Computed values

Calculations on Cs4AsP5 in Cm with PET-OMat-S (machine-learned potential) yield an elastic Debye temperature of 147.5 K.
Calculations on the (11-20) surface of MnPdS2 in R-3m (7.8 Å film) with DFT (r2SCAN) yield a surface energy of 0.49 J/m2.
Calculations on a neutral Ti monovacancy (V(Ti)) in AlTiSr2O6 in Fm-3m (40-site supercell, all Δμ = 0 relative to the elemental phases) with DFT (PBEsol) yield a formation energy of 16.47 eV.
With hybrid DFT (HSE06), we obtain for a HgK2Cl4(001) slab in C2/m (film 20.6 angstroms in thickness) an ionization potential of 6.74 eV.
Calculations on a (100)-oriented slab of Ga2Pt2Ca (approximately 8 Å thick, indexed in the unit cell of the ordered structure) with hybrid DFT (HSE06) yield a work function of 3.81 eV.
Calculations on Sc2YSb3 in I4/mmm with DFT (PBEsol) yield a bulk modulus of 69 GPa.
Calculations on inverse Heusler Mn2CoGe in F-43m with AM05 (remark: doubtful) yield a density of states within about 0.4 eV of the Fermi level of 0.816 states/eV per atom, a spin polarisation near the Fermi level of 59.81 % and a largest spin moment on one atom of 2.665 μB.
Calculations on Hg-site Cd (Cd(Hg)) (site 2 of 2) in ZnHg2MgS4 in P3m1 (dopant: Cd, 12.5%) with DD-r2SCANH yield a calculated widest gap near the Fermi level of 1.814 eV and a calculated gap between filled and empty levels of 1.814 eV.
Calculations on a BeP2(001) slab in P41212 (film 12.7 angstroms in thickness) with DFT (r2SCAN) yield a calculated smallest direct gap of 1.810 eV.
Calculations on Sr3BaO3 in R3m with DFT (PBEsol) yield a volume of 27.0 Å³/atom.
Calculations on a sheet of AgHS in Aem2 (1 layer) with r2SCAN+D3(BJ) yield an ionization potential of 5.56 eV.
With DFT-LDA, we obtain for BiGa3Sb2Se6Te3 in P31m (remark: doubtful: it includes the strain energy of another functional's geometry) an energy of mixing from GaSbSe2Te and GaBiSe2Te in the P3m1 structure of 0.369 meV/atom.
With r2SCAN+rVV10, we obtain for Se-site Cl (Cl(Se)) in FeRbSe2 in C2/c (1 out of 16) (remark: doubtful: it includes the strain energy of another functional's geometry) a substitution energy of -0.61 eV.
With HSE06+D3(BJ), we obtain for Br substituting for Te (site 1 of 2) in Hf4SnSe8Te2 in P3m1 (1 in 6) a substitution energy of -0.78 eV.
With HISS, we obtain for Cu4PdMn in F-43m a density of states within about 0.4 eV of the Fermi level of 0.257 states/eV per atom, a spin polarisation near the Fermi level of -5.24 % and a largest spin moment on one atom of 4.628 μB.
In the lab, bulk HgRbSbSe3 (P21/c) shows a band gap of 1.7 eV (powder, diffuse reflectance). Calculations on a HgRbSbSe3(001) slab in P21/c (film 12.6 angstroms in thickness) with PBEsol+D3 yield a calculated band gap of 1.31 eV.
Calculations on Pb substituting for Al in Ca3Al3Si2NbO14 in P321 (1 in 6) with hybrid DFT (HSE06) yield a calculated widest gap near the Fermi level of 2.212 eV, a calculated gap between filled and empty levels of 1.173 eV, a net spin moment of the cell of 1 μB and a largest spin moment on one atom of 0.198 μB.
Calculations on a Ga2In2N3As(010) slab in Cm (film 8.5 angstroms in thickness) with rMS-RPBEl yield a calculated band gap of 0.32 eV.
Calculations on Ag3Ca3AsSb2 in P-62m with r2SCAN+D3(BJ) (remark: doubtful: it includes the strain energy of another functional's geometry) yield a formation energy of -0.82 eV/atom.
Calculations on InSrClBr2 in P21/m with hybrid DFT (HSE06) yield a calculated band gap of 3.75 eV.
Calculations on a Nb3Ti2N5(001) slab in C2/m (film 19.4 angstroms in thickness) with r2SCAN-L (remark: doubtful: it includes the strain energy of another functional's geometry) yield a surface energy of 1.83 J/m2.
Calculations on ZnMoN2 in P63mc with optB88-vdW (remark: doubtful: it includes the strain energy of another functional's geometry) yield a formation energy of -0.44 eV/atom.
Calculations on ScRbS2 in R-3m with r2SCAN+D3(BJ)-ATM yield a calculated smallest direct gap of 2.871 eV.
Calculations on C-site N (N(C)) in AgRbC2 in P4/mmm (1 out of 16) with DFT (PBEsol) yield a substitution energy of -0.91 eV.
Calculations on a (10-11) slab of geikielite (TiMgO3) (film 8.3 angstroms in thickness) with HISS yield an ionization potential of 7.86 eV.
Calculations on a neutral N monovacancy (V(N)) (next to 1 P) in Ni2La3N3P2 in I4/mmm (calculated in a cell of 50 atoms) with DFT (r2SCAN) yield a mean outward shift of the defect site's first shell of neighbours of -0.152 Å and a largest shift of a host atom of 0.152 Å.
With DFT (r2SCAN), we obtain for a PtGdSi(110) slab in I41md (film 5.8 angstroms in thickness) (remark: doubtful: it includes the strain energy of another functional's geometry) a surface energy of 1.41 J/m2.
With r2SCAN+SOC, we obtain for an Al3Ag4(100) slab in Immm (film 7.6 angstroms in thickness) (remark: doubtful: it includes the strain energy of another functional's geometry) a surface energy of 1.03 J/m2.
With MACE-MPA-0 (machine-learned potential), we obtain for Nb24Te7Br in R3 (two dopants in close proximity) an interaction energy of the pair (negative for attraction) of -0.382 eV.
With DFT (PBEsol), we obtain for a TaTi4N4(100) slab in I4/m (film 13.3 angstroms in thickness) a surface energy of 2.55 J/m2.
With DFT (r2SCAN), we obtain for a neutral Mn-on-Ge antisite defect (Mn(Ge)) (site 3 of 4) in GaMn6ScGe5 in P-6m2 (calculated in a cell of 39 atoms) a density of states within about 0.4 eV of the Fermi level of 0.490 states/eV per atom, a spin polarisation near the Fermi level of -32.18 %, a net spin moment of the cell of 44.81 μB and a largest spin moment on one atom of 3.886 μB.
Calculations on a (11-20)-oriented slab of BiSnNi (film thickness ~8 Å, plane indexed on the ordered lattice, Sb replacing the outermost Sn atoms) with DFT (r2SCAN) (remark: doubtful) yield a density of states within about 0.2 eV of the Fermi level of 0.414 states/eV per atom.